First-principles data

We ran r2SCAN on chalcopyrite MgSiN2 in I-42d and found that its calculated E_g is 4.06 eV. Experiment gives MgSiN2 (wurtzite-type superstructure, orthorhombic, Pna21) a band gap of 5.6 eV (powder, X-ray absorption and emission spectroscopy).

When Ga2AlN3 in #8 is calculated with HSE06@PBE, the calculated E_g is 3.51 eV. In experiments on Ga2AlN3 (alloy, P63mc), the band gap is 4.09 eV (film, photoluminescence peak).

We ran r2SCAN+rVV10 on CdCu2 in #139 (same cell size and shape as ScCu2) and found that its calculated E_g is 0.00 eV.

We ran PBE+rVV10L on a 2D sheet of TiS2 and found that its calculated E_g is 0.73 eV.

We ran r2SCAN+SOC on B2 TiRu and found that its calculated E_g is 0.00 eV. Experimentally, it has a band gap of 0 eV (B2, a metal, no gap).

We ran r2SCAN+rVV10 on CaZrAg2Pb2 in #189 (under 2 GPa) and found that its calculated E_g is 0.00 eV.

We ran LDA on Fe2Co3Ni3 in Pmmm (+4.5% biaxial strain in the (001) plane) and found that its calculated E_g is 0.00 eV.

When Hf2AlTiC4 in #47 (uniaxial strain ε = +1% along [100]) is calculated with WC, the calculated E_g is 0.00 eV.